Calculated properties

At the DFT (r2SCAN) level, HfAu2 in I4/mmm, No. 139 shows a formation energy per atom of -0.60 eV/atom. According to r2SCAN+rVV10, LaScSb in I4/mmm, No. 139 has a formation energy per atom of -1.05 eV/atom. At the DFT (r2SCAN) level, TaFe7Co24 in Pm-3m, No. 221 shows a formation energy per atom of 0.00 eV/atom. At the DFT (r2SCAN) level, Ti3Pd5 in P4/mmm, No. 123 shows a formation energy per atom of -0.63 eV/atom. According to r2SCAN+rVV10, ilmenite sodium bismuthate has a formation energy per atom of -1.33 eV/atom. At the DFT (r2SCAN) level, Lu12Ta3ReO28 in C2, No. 5 shows a formation energy per atom of -3.54 eV/atom. At the DFT (r2SCAN) level, Ca3PtAl8O16 in Cm, No. 8 shows a formation energy per atom of -3.05 eV/atom. According to r2SCAN+rVV10, FeSb2 in Pnnm has a formation energy per atom of 0.06 eV/atom. Experimentally, it has a formation enthalpy of -0.0522 eV/atom (298 K). At the DFT (r2SCAN) level, AgHf8Ti15O48 in Cm shows a formation energy per atom of -3.28 eV/atom. According to r2SCAN+rVV10, α-zirconium (no spin) has a formation energy per atom of 0.01 eV/atom. At the DFT (r2SCAN) level, La2Cu7Al3 in P2/m, No. 10 shows a formation energy per atom of -0.34 eV/atom. At the DFT (r2SCAN) level, InGa7(BF4)8 in I-42m, No. 121 shows a formation energy per atom of -2.62 eV/atom. At the DFT (r2SCAN) level, UNiZn in P-62m shows a formation energy per atom of -0.20 eV/atom. At the hybrid DFT (HSE06) level, Mg2SnSiP4 in I-4, No. 82 shows a formation energy per atom of -0.44 eV/atom. According to DFT (r2SCAN), Cu4Ge in I4/m, No. 87 has a formation energy per atom of 0.02 eV/atom. According to DFT (r2SCAN), lithium arsenate (Li3AsO4) in Pmn2_1, No. 31 has a formation energy per atom of -2.09 eV/atom. As measured, it has a formation enthalpy of -1702 kJ/mol (298 K, Barin's thermochemical tables).